Computed values

Compound, Symmetry, System, Method, Remark, Result, experiment
orthorhombic KLaTi₂O₆, "Pmm2, No. 25", -, SevenNet-0 (machine-learned potential), -, formation energy -3.1 eV/atom, -
trigonal Mn₃Ni₆InGa₂, "P3̄m1, No. 164", "biaxial ε∥ = +2.4%, (0001) plane", DFT-PBE, -, calculated band gap 0.0 eV, -
orthorhombic Mg₃PAs, "Cmme, No. 67", -2.4% uniaxial strain parallel to [001], PET-OMAD-S+D3(BJ) (machine-learned potential), -, "energy relative to the unstrained cell 3.654 meV/atom; uniaxial stress, positive in tension -2.253 GPa", -
trigonal Ag₂AuI₃, "P3̄m1, No. 164", -, PET-OMat-S (machine-learned potential), -, formation energy -0.2 eV/atom, -
orthorhombic Sn₂GePb, "Pmm2, No. 25", -, DFT-PBE, -, calculated band gap 0.0 eV, -
orthorhombic Cd₃Se₂Te, "Cmc2₁, No. 36", "biaxial ε∥ = +2%, (010) plane", SevenNet-l3i5+D3(BJ) (machine-learned potential), -, "energy relative to the unstrained cell 5.092 meV/atom; mean in-plane stress, positive in tension 1.319 GPa", -
wurtzite zinc(II) sulfide, -, -, SevenNet-0 (machine-learned potential), -, bulk modulus 70 GPa, bulk modulus 76 GPa (single crystal)
alpha-caesium perrhenate, "I4₁/amd, No. 141", -, vdW-DF, -, volume 23 Å³/atom, -
orthorhombic SbSBr (antimony sulfide bromide), "Pnma, No. 62", "biaxial ε∥ = +1%, (010) plane", PBE+D3, -, electron effective mass 0.37 m_e, -
orthorhombic TlCl (thallous chloride), "Cmcm, No. 63", -, GW (G0W0@PBE), -, calculated band gap 3.7 eV, "TlCl (CsCl structure, Pm-3m): band gap 3.25 eV (4.2 K, indirect, X6+ to R6-)"
tetragonal RuIrCuAl, "P4mm, No. 99", -, DFT-PBE, -, density of states within about 0.2 eV of the Fermi level 0.902 states/eV per atom; mean Fermi velocity 2.651 10⁵ m/s, -
hexagonal CuIn₂GeO₆, "P6̄m2, No. 187", "biaxial ε∥ = +1.2%, (0001) plane", CHGNet 0.3.0 (machine-learned potential), -, volume 12 Å³/atom, -
tetragonal TiGeSi₄N₈, "I4̄, No. 82", -, GFN1-xTB (tight binding), -, volume 11 Å³/atom, -
orthorhombic CdZnSSe, "Pmm2, No. 25", external pressure of 1 GPa, LDA (VWN), -, electron effective mass 0.09 m_e, -
FeCl₂ (iron(II) chloride), -, "free-standing 2D crystal, with the lattice vectors of FeBr₂", HSE03, "doubtful: the run may have ended in a false, metastable or unconverged electronic or spin state", calculated band gap 0.0 eV, -
Au2Ni3Sn2, Cm, -, DFT-r2SCAN, -, density of states within about 0.2 eV of the Fermi level 0.618 states/eV per atom, -
cubic Sr₂PbZrO₆, "Fm3̄m, No. 225", external pressure of 2.5 GPa, DFT-PBEsol, -, volume 14 Å³/atom, -
orthorhombic Ca₂ZrTiO₆, "Pmm2, No. 25", -, DFT-PBE, -, density 3.805 g/cm³; mean distance to the nearest neighbour 2.007 Å; lattice constant a 3.907 Å; lattice constant b 7.768 Å; mean distance from the Ca site to its 8 nearest neighbours 2.625 Å, -
tetragonal LaYCu₂Sb₄, "P4mm, No. 99", -2.4% uniaxial strain parallel to [100], DFT (LDA), -, volume 22 Å³/atom, -
monoclinic VSnSSe₃, "Pm, No. 6", with the lattice vectors of VPtSSe₃, DFT-PBE, -, density of states within about 0.2 eV of the Fermi level 0.560 states/eV per atom; spin polarisation near the Fermi level 59.61 %; largest spin moment on one atom 1.222 μB, -
Zn2SeTe, P2, -, HSE06@PBE, -, calculated smallest direct gap 1.294 eV, "ZnSe0.5Te0.5 (alloy, F-43m): band gap 2.3 eV"
tetragonal BaCaF₂Cl₂, "P4mm, No. 99", -0.8% uniaxial strain parallel to [001], SevenNet-0 (machine-learned potential), -, volume 21 Å³/atom, -
MoTe₂ (molybdenum(IV) telluride), -, free-standing 2D crystal, RPBE, -, electron affinity 3.8 eV, -
α-germanium monotelluride, -, "biaxial ε∥ = -2.4%, (0001) plane", DFT (LDA), -, volume 25 Å³/atom, unstrained GeTe (Fm-3m): volume 27.16 Å³/atom (diffraction)
trigonal Hf₂Se₃Te, "P3̄m1, No. 164", "P3̄m1-type order, 25% pairs of dissimilar atoms", PET-MAD-S 1.6 (machine-learned potential), doubtful: it includes the strain energy of another functional's geometry, energy relative to the P3m1 order with 25% unlike pairs -0.593 meV/atom, -
orthorhombic HfZrPdPtSi₂, "Pmc2₁, No. 26", -, DFT-PBEsol, -, lattice constant a 3.866 Å; lattice constant b 7.533 Å; lattice constant c 6.551 Å; density 10.92 g/cm³; mean distance to the nearest neighbour 2.553 Å; shortest distance from Pd to its first shell of neighbours 2.453 Å, -
CsTlBrF2, Imm2, +1% uniaxial strain along [001], DFT-PBE, -, "energy relative to the unstrained cell 0.147 meV/atom; uniaxial stress, positive in tension 0.175 GPa", -
V2N, R-3m, -, DFT-PBE, -, volume 11 Å³/atom, -
monoclinic HfNb₂N₃, "P2/m, No. 10", external pressure of 5 GPa, PET-OMat-S (machine-learned potential), -, volume 11 Å³/atom, -
KLaSn2O6, P4/mmm, "+2% biaxial strain in the (110) plane, other dimensions held", DFT-PBE, -, mean distance to the nearest neighbour 2.234 Å; shortest distance from La to its first shell of neighbours 2.744 Å; longest distance from La to its first shell of neighbours 2.948 Å, -
monoclinic Ge₃Si₃N₈, "Cc, No. 9", -, PET-OMAD-S+D3(BJ) (machine-learned potential), -, volume 11 Å³/atom, -
rhombohedral La₂NP, "R3̄m, No. 166", "biaxial ε∥ = +1%, (0001) plane", DFT-r2SCAN, -, "energy relative to the unstrained cell 2.436 meV/atom; mean in-plane stress, positive in tension 1.715 GPa", -